Simulation summary

[DFT-PBE] TaAlBa2O6 in Fm-3m, cubic, initial space group R-3 (remark: doubtful: it includes the strain energy of another functional's geometry): relative energy E_rel (reference: Fm-3m structure) = 0.10 meV per atom
[DFT-r2SCAN] ordered Sc0.5In0.5N in Pmn2_1, orthorhombic, uniaxial strain ∥ [001]: +2.4% (remark: without LO-TO splitting): highest-frequency Γ mode without LO–TO splitting = 626 cm-1
[DFT-PBE] Sc2LaN3 in P-3m1, trigonal: wavenumber of the lowest-lying optical phonon at the Brillouin zone centre (negative if imaginary) = 82.08 cm-1
[DFT-r2SCAN] Zr3SiO8 in P2/m, monoclinic: ρ = 5.124 g cm⁻³, mean nearest-neighbour (NN) spacing = 1.958 Å, a-axis lattice constant = 4.678 Å, unit-cell edge length b = 3.155 Å, c-axis length = 9.441 Å, cell angle beta (conventional cell) = 91.59 deg
[PBE+U] Rh6GdSi4 in P-6m2, hexagonal: V/N = 15 Å³ per atom
[DFT-PBE] CoTiSi in Pnma, orthorhombic, uniaxial strain ∥ [010]: +1.5%: density of electronic states g(E) within roughly 0.4 eV on either side of the Fermi level = 0.802 states/eV per atom, strain-induced change in total energy = 1.695 meV per atom, uniaxial stress σ (positive in tension) = 3.017 GPa
[DFT-r2SCAN] In4Ag2LiNaS8 in C2, monoclinic: theoretical lowest direct band-gap energy E_dir = 1.635 eV
[MS2] GeSn2C2 in R3m, rhombohedral: density of electronic states g(E) within roughly 0.2 eV on either side of the Fermi level = 0.226 states/eV per atom
[DFT-PBEsol] β-Si3N4 in P63/m, at 8 GPa: V/N = 10 Å³ per atom; vs lab value: Si3N4 (P63/m) at ambient pressure: volume 10.39 Å³/atom (200 K, diffraction)
[rigid-ion Morse (force field)] TiSiO4 in C2 (remark: without LO-TO splitting): highest-frequency Γ mode without LO–TO splitting = 1066 cm-1
[PET-OMAD-S (machine-learned potential)] 15R-SiC: V/N = 10 Å³ per atom; vs lab value: SiC (P3m1): volume 10.34 Å³/atom (diffraction)
[DFT-PBEsol] AlCdZn in P4mm, tetragonal: wavenumber of the lowest-lying optical phonon at the Brillouin zone centre (negative if imaginary) = 37.54 cm-1
[DFT-r2SCAN] Mn3CrO8 in P6_3mc, hexagonal: net magnetization = 0.9 μ_B/atom
[PBE+U] Fe2Bi2Rb2O7 in P-3m1, trigonal: net magnetization = 0.0 μ_B/atom
[rev-vdW-DF2] ordered MgI0.5Br1.5, ultrathin sheet (remark: doubtful): ionization energy = 6.8 eV
[DFT-PBE] CdZn2O3 in Cmc2_1, orthorhombic, +2% equibiaxial strain in (001): wavenumber of the lowest-lying optical phonon at the Brillouin zone centre (negative if imaginary) = 76.83 cm-1
[DFT-PBEsol] Si4Ge5C in R3m, rhombohedral: V/N = 19 Å³ per atom
[DFT-PBE] AlIn5Li6 in P3m1, trigonal, P = 2.5 GPa: dilatation ΔV/V = -5.790 %
[DFT-PBE] ScLuSi2O7 in C2, monoclinic: V/N = 12 Å³ per atom
[DFT-PBE] CuO in P4_2/mmc, tetragonal, uniaxial strain ∥ [001]: +2.4%: density of electronic states g(E) within roughly 0.2 eV on either side of the Fermi level = 0.567 states/eV per atom, average electron speed at the Fermi level = 2.927 10⁵ m/s, strain-induced change in total energy = 4.344 meV per atom, uniaxial stress σ (positive in tension) = 5.282 GPa
[DFT-HSE06] ScGe2GaTe5 in P3m1, trigonal, lattice fixed to that of ScGe2SbTe5: theoretical band gap E_g = 0.0 eV
[optB88-vdW] NbZr4N5 in I4/mmm, tetragonal (remark: doubtful: it includes the strain energy of another functional's geometry): heat of formation = -1.8 eV atom⁻¹
[DFT-r2SCAN] Ag3Sb in P-6m2, hexagonal: theoretical band gap E_g = 0.0 eV; vs lab value: Ag3Sb (phase not stated): band gap 0 eV (metallic, no gap)
[rev-vdW-DF2] CdSiAsCl in P3m1, trigonal: a-axis lattice constant = 4.162 Å, c-axis length = 13.65 Å, ρ = 4.067 g cm⁻³, mean nearest-neighbour (NN) spacing = 2.534 Å, smallest first-neighbour distance of chlorine = 2.411 Å, longest Cl bond length in the first coordination shell = 2.787 Å